First-principles data

## spinel MgIn2O4 in Fd-3m
PBE+D3 results
volume: 13 Å³ per atom

## ScAlN2 in P4/mmm
SevenNet-0 (machine-learned potential) results
volume: 10 Å³ per atom

## Hf2Pb3C3Sn2 in R3m, no. 160, 6 GPa
LDA results
volume: 19 Å³ per atom

## InBAsP in Pmn21, no. 31, under biaxial strain of -1.6% in the (001) plane
PET-OMAD-S+D3(BJ) (machine-learned potential) results
volume: 18 Å³ per atom

## MgSiAs2O8 in Amm2, no. 38, +1% uniaxial deformation along [010]
PBEsol results
volume: 11 Å³ per atom

## cubic perovskite HgCsF3, under biaxial strain of +2.4% in the (001) plane
PET-OMat-S (machine-learned potential) results
volume: 21 Å³ per atom
measured: unstrained HgCsF3 (Pm-3m): volume 19.09 Å³/atom (diffraction)

## L10 CoPt in P4/mmm
MACE-MPA-0 (machine-learned potential) results
volume: 14 Å³ per atom
measured: volume 13.34 Å³/atom (diffraction)

## Ni3PdGeSi3 in Pm, no. 6, under biaxial strain of -1% in the (100) plane
PBEsol results
volume: 13 Å³ per atom